PtCo₂Fe₁₃ (P4/mmm)
functional: PBEsol
E_f: -0.01 eV per atom

B1 neptunium monoselenide
functional: LDA
remark: doubtful: it includes the strain energy of another functional's geometry
E_f: -0.73 eV per atom

BaNiO₃ (barium nickelate) (P6₃mc)
functional: HSE06
remark: doubtful: it includes the strain energy of another functional's geometry
E_f: -1.77 eV per atom

RhTlFr₂F₆ (Fm3̄m)
functional: PET-MAD-S 1.6 (machine-learned potential)
E_f: -2.44 eV per atom

ZnRu₂La₆ (C2/m)
functional: PBEsol
E_f: -0.20 eV per atom

Pd₃Ni₃C₂ (C2)
functional: LDA
remark: doubtful: it includes the strain energy of another functional's geometry
E_f: 0.14 eV per atom

Al₃Ga₃P₂As₄ (Pm)
functional: HSE06
E_f: -0.56 eV per atom

rhombohedral lead zirconate (R3c)
functional: PBEsol
E_f: -2.58 eV per atom

RuZr₆Te₂ (P6̄2m)
functional: HSE06
E_f: -0.72 eV per atom

Au₂La (Imma)
functional: MS-PBEl
remark: doubtful: it includes the strain energy of another functional's geometry
E_f: -0.88 eV per atom

Zr2IrPtSi2 (Pmn21)
functional: MS0
remark: doubtful: it includes the strain energy of another functional's geometry
E_f: -1.13 eV per atom

Rb2CdZn2S4 (C2/m)
functional: GAM
remark: doubtful: it includes the strain energy of another functional's geometry
E_f: -0.74 eV per atom

Ga₂S₅ (C2/m)
functional: HSE06+D3(BJ)
remark: doubtful: it includes the strain energy of another functional's geometry
E_f: -0.50 eV per atom

CoIr₂Ti₄ (R3̄m)
functional: r²SCAN+rVV10
E_f: -0.66 eV per atom

TiZn (P4/mmm)
functional: PBEsol
E_f: -0.22 eV per atom

WHfMn₂O₈ (Cmmm)
functional: HSE06
remark: not the ground state
E_f: -2.36 eV per atom

GaPt₂Zr₂Sb (I4̄2d)
functional: PBEsol
E_f: -1.02 eV per atom

BeZn4S3Te2 (R3m)
functional: LDA
remark: doubtful: it includes the strain energy of another functional's geometry
E_f: -0.58 eV per atom

NiRhP (P4/nmm)
functional: MACE-MPA-0 (machine-learned potential)
E_f: -0.66 eV per atom

Al₂GaC (P6₃/mmc)
functional: GAM
remark: doubtful: it includes the strain energy of another functional's geometry
E_f: 0.41 eV per atom

β-Cu₄Ti
functional: r²SCAN+D3(BJ)
E_f: -0.10 eV per atom
observed: formation enthalpy -27.65 kJ/mol (calorimetry)

TiPtIn (P-62m)
functional: BEEF-vdW
E_f: -0.51 eV per atom

Al₃Zr₂Sc (Imma)
functional: PET-OMAD-S (machine-learned potential)
E_f: -0.46 eV per atom

Ga₃Ni₃Zr₂Hf (Amm2)
functional: r2SCAN
E_f: -0.69 eV per atom

VSnSSe3 (Pm)
functional: HSE06+D3(BJ)
remark: doubtful: it includes the strain energy of another functional's geometry
E_f: -0.62 eV per atom

CrTi₅N₆ (C2/m)
functional: PET-OMat-S (machine-learned potential)
remark: not the ground state
E_f: -1.55 eV per atom

HfTe₄ (P4/mcc)
functional: PBEsol
E_f: -0.52 eV per atom

V2Fe3S4 (Cm)
functional: r2SCAN
remark: doubtful: it includes the strain energy of another functional's geometry
E_f: -0.54 eV per atom

CsTlTeSe2 (C2/m)
functional: MS1
remark: doubtful: it includes the strain energy of another functional's geometry
E_f: -0.58 eV per atom

TiNiGe (P-62m)
functional: PET-OMat-S (machine-learned potential)
E_f: -0.63 eV per atom

LiCr2IO6 (R3)
functional: PBEsol
E_f: -1.48 eV per atom

Ga₄Cu₄Sr (I4/m)
functional: PBEsol
E_f: -0.18 eV per atom